Calculated properties

1. YMn3Al3GaO12 (R-3, No. 148), ↑↑ spin arrangement: DFT-PBEsol maximum spin magnetic moment on a single atom 3.149 Bohr magnetons
2. RbCrSe2 (R-3m, No. 166), ↑↑ spin arrangement: PBEsol+U maximum spin magnetic moment on a single atom 3.209 Bohr magnetons
3. β-RbCrCl3 (C2/m, No. 12): mBJ maximum spin magnetic moment on a single atom 3.725 Bohr magnetons
4. thortveitite-type manganese(II) pyrovanadate, (001) biaxial strain, ε = -2.4%: r2SCAN+SOC maximum spin magnetic moment on a single atom 4.451 Bohr magnetons, maximum magnitude of the site-projected orbital moment 0.002 Bohr magnetons; vs experiment: unstrained Mn2V2O7 (alpha, triclinic, P-1): ordered moment 5.19 μB (single crystal, for Mn, 4 K, single-crystal neutron diffraction refinement)